[HSE06] FeVO4 (P-1): magnitude of the largest Fe magnetic moment within atomic spheres = 3.99 Bohr magnetons, magnitude of the largest O magnetic moment within atomic spheres = 0.13 Bohr magnetons
[HSE06] trigonal Br9Cu2MgRb3 (#164): magnitude of the largest Cu magnetic moment within atomic spheres = 0.45 Bohr magnetons, magnitude of the largest Br magnetic moment within atomic spheres = 0.13 Bohr magnetons
[HSE06] rhombohedral NiO12P3TiZn (#161): magnitude of the largest Ni magnetic moment within atomic spheres = 1.06 Bohr magnetons
[HSE06] tetragonal Cl5Cs2OW (#107): magnitude of the largest W magnetic moment within atomic spheres = 0.31 Bohr magnetons
[HSE06] triclinic Co4MgO28P8 (#1): magnitude of the largest Co magnetic moment within atomic spheres = 3.14 Bohr magnetons, magnitude of the largest O magnetic moment within atomic spheres = 0.12 Bohr magnetons
[HSE06] monoclinic F5FeSc (#14): magnitude of the largest Fe magnetic moment within atomic spheres = 3.40 Bohr magnetons
[HSE06] Co2V2O7 (P21/c): magnitude of the largest Co magnetic moment within atomic spheres = 2.60 Bohr magnetons
[HSE06] monoclinic Br8CrK3Tl3 (#12): magnitude of the largest Cr magnetic moment within atomic spheres = 3.61 Bohr magnetons
[HSE06] monoclinic Br8CsCuFe2 (#12): magnitude of the largest Fe magnetic moment within atomic spheres = 3.91 Bohr magnetons, magnitude of the largest Br magnetic moment within atomic spheres = 0.12 Bohr magnetons
[HSE06] pyrochlore Ce2O7Ti2: magnitude of the largest Ce magnetic moment within atomic spheres = 0.92 Bohr magnetons
[HSE06] orthorhombic FeGe2O7Sr2 (#18): magnitude of the largest Fe magnetic moment within atomic spheres = 3.33 Bohr magnetons
[HSE06] Rb2NaU2O7 (Cmcm): magnitude of the largest U magnetic moment within atomic spheres = 0.82 Bohr magnetons
[HSE06] triclinic CoO6RhSr (#1): magnitude of the largest Rh magnetic moment within atomic spheres = 1.08 Bohr magnetons, magnitude of the largest Co magnetic moment within atomic spheres = 0.85 Bohr magnetons, magnitude of the largest O magnetic moment within atomic spheres = 0.40 Bohr magnetons
[HSE06] cubic GdNi7O12 (#204): magnitude of the largest Gd magnetic moment within atomic spheres = 6.95 Bohr magnetons, magnitude of the largest Ni magnetic moment within atomic spheres = 1.12 Bohr magnetons
[HSE06] rhombohedral Ce3Rb3S8Tl (#166): magnitude of the largest Ce magnetic moment within atomic spheres = 0.98 Bohr magnetons
[HSE06] monoclinic Co2Cs3F9 (#15): magnitude of the largest Co magnetic moment within atomic spheres = 3.12 Bohr magnetons, magnitude of the largest F magnetic moment within atomic spheres = 0.16 Bohr magnetons
[HSE06] monoclinic AsCaCoFO4 (#15): magnitude of the largest Co magnetic moment within atomic spheres = 2.60 Bohr magnetons
[HSE06] monoclinic Co2Nb2O7 (#12): magnitude of the largest Co magnetic moment within atomic spheres = 2.60 Bohr magnetons
[HSE06] tetragonal F2OSb2Sr2Ti2 (#139): magnitude of the largest Ti magnetic moment within atomic spheres = 0.65 Bohr magnetons
[HSE06] monoclinic CdInNa2O4 (#10): magnitude of the largest O magnetic moment within atomic spheres = 0.29 Bohr magnetons
[HSE06] monoclinic Mn5O8 (#12): magnitude of the largest Mn magnetic moment within atomic spheres = 4.13 Bohr magnetons [experiment: ordered moment = 2.4 μB (for Mn, 9 K, neutron powder diffraction)]
[HSE06] triclinic CaO4V2 (#1): magnitude of the largest V magnetic moment within atomic spheres = 1.56 Bohr magnetons [experiment: CaO4V2 (antiferromagnetic low-temperature phase, P21/c): ordered moment = 1.06 μB (for V, neutron powder diffraction)]
[HSE06] triclinic CoF2·2H2O (#2): magnitude of the largest Co magnetic moment within atomic spheres = 2.65 Bohr magnetons
[HSE06] trigonal Fe2O9PdSr3 (#164): magnitude of the largest Fe magnetic moment within atomic spheres = 3.48 Bohr magnetons, magnitude of the largest Pd magnetic moment within atomic spheres = 0.24 Bohr magnetons
[HSE06] monoclinic CeO8PaV2 (#5): magnitude of the largest V magnetic moment within atomic spheres = 1.48 Bohr magnetons
[HSE06] monoclinic As2BaMnO8 (#12): magnitude of the largest Mn magnetic moment within atomic spheres = 2.59 Bohr magnetons
[HSE06] monoclinic O2V (#15): magnitude of the largest V magnetic moment within atomic spheres = 1.51 Bohr magnetons
[HSE06] cubic double perovskite NiO6Sr2W: magnitude of the largest Ni magnetic moment within atomic spheres = 1.73 Bohr magnetons [experiment: NiO6Sr2W (tetragonal B-site ordered double perovskite, I4/m): ordered moment = 1.9 μB (for Ni, 1.5 K, neutron powder diffraction)]
[HSE06] Ca2AgF6 (P42/mnm): magnitude of the largest Ag magnetic moment within atomic spheres = 0.65 Bohr magnetons
[HSE06] tetragonal Mn5O8Sn (#119): magnitude of the largest Mn magnetic moment within atomic spheres = 3.97 Bohr magnetons
[HSE06] W3O7F (Cmmm): magnitude of the largest W magnetic moment within atomic spheres = 0.54 Bohr magnetons
[HSE06] rhombohedral NiO8S2 (#146): magnitude of the largest Ni magnetic moment within atomic spheres = 1.81 Bohr magnetons, magnitude of the largest O magnetic moment within atomic spheres = 0.46 Bohr magnetons